Crystal & Symmetry & System & Functional & Volume per atom [Å^3/atom] & measured \\
\hline
GeN4SiZn2 & No. 7 & under uniaxial strain of -1% in the [001] direction & PET-OMat-S (machine-learned potential) & 11.1 & - \\
rhodochrosite (CMnO3) & - & - & CHGNet 0.3.0 (machine-learned potential) & 10.9 & volume 10.32 Å³/atom (diffraction) \\
NbTaW2 & No. 10 & - & SevenNet-0 (machine-learned potential) & 17.1 & - \\
BaO9Sr2Ti3 & No. 123 & - & PBE & 12.6 & - \\